{"formula": "CaBa2Se3", "sg": "#164", "xc": "DFT (PBEsol)", "remark": "without LO-TO splitting", "top optical phonon [cm⁻¹]": 213}
{"formula": "ReVSe4", "sg": "#8", "case": "at 6 GPa", "xc": "r2SCAN+D3(BJ)", "density of states within about 0.2 eV of the Fermi level [states/eV per atom]": 0.333}
{"formula": "Mo15Ta", "sg": "#221", "xc": "r2SCAN meta-GGA", "theoretical band gap [eV]": 0.0}
{"formula": "AgCuAuI2Br2", "sg": "Aem2", "xc": "PET-OMat-S (machine-learned potential)", "energy of formation [eV per atom]": -0.3}
{"formula": "Co4MnTe6", "sg": "#148", "case": "-3% biaxial strain in the (0001) plane, other dimensions held", "xc": "HSE06 hybrid DFT", "remark": "not the ground state", "net moment [μB per atom]": 0.7}
{"formula": "Ag6CdGa", "sg": "P4/mmm", "xc": "HSE06 hybrid DFT", "remark": "without LO-TO splitting", "top optical phonon [cm⁻¹]": 152}
{"formula": "CuSr2F6", "sg": "#64", "xc": "SevenNet-0 (machine-learned potential)", "volume [Å³ per atom]": 16, "experimental value": "volume 14.88 Å³/atom (diffraction)"}
{"formula": "KHgCl3", "sg": "Pm-3m", "xc": "r2SCAN meta-GGA", "Poisson's ratio (Hill average)": 0.357, "longitudinal speed of sound in a polycrystal [km/s]": 3.511, "transverse speed of sound in a polycrystal [km/s]": 1.654, "elastic Debye temperature [K]": 179.9}
{"formula": "calcium titanate-type Al2MgO4", "xc": "rigid-ion Morse (force field)", "volume [Å³ per atom]": 9, "experimental value": "Al2MgO4 (Fd-3m): volume 9.87 Å³/atom (diffraction)"}
{"formula": "Be2Cd3S3Te2", "sg": "#119", "xc": "PET-OMAD-S (machine-learned potential)", "remark": "without LO-TO splitting", "top optical phonon [cm⁻¹]": 492}
{"formula": "IrO2", "sg": "#136", "case": "+3.38% shear strain between [100] and [001]", "xc": "HSE06 hybrid DFT", "density of states within about 0.2 eV of the Fermi level [states/eV per atom]": 0.376, "energy relative to the unstrained cell [meV/atom]": 4.664, "shear stress [GPa]": 4.270}
{"formula": "MoNb2Ge2Si4", "sg": "#5", "case": "at 6 GPa", "xc": "r2SCAN meta-GGA", "lattice constant a [Å]": 4.727, "lattice constant b [Å]": 8.261, "lattice constant c [Å]": 6.557, "density [g/cm³]": 6.996, "mean distance to the nearest neighbour [Å]": 2.545, "mean distance from the Nb site to its 10 nearest neighbours [Å]": 2.687}